Computed values

Formula & Space group & System & observed & Theory & Computed band gap [eV] \\
\hline
SnSi$_6$Ge$_7$ & C2 & +1% equibiaxial strain in (100), other strain components zero & - & GFN1-xTB (tight binding) & 0.45 \\
Li$_4$Cl$_3$Br & C2/m & (001)-plane biaxial strain: -1.5% & - & PBEsol+D3(BJ) & 5.51 \\
FeSi-type cobalt monogermanide & - & 5 GPa & CoGe (P213) at ambient pressure: band gap = 0 eV (metallic, no gap) & PBEsol & 0.00 \\
1T-titanium(IV) selenide & - & (0001)-plane biaxial strain: -2% & unstrained TiSe2 (1T, normal state (1x1x1), P-3m1): band gap = 0.08 eV (300 K, ARPES) & LDA & 0.00 \\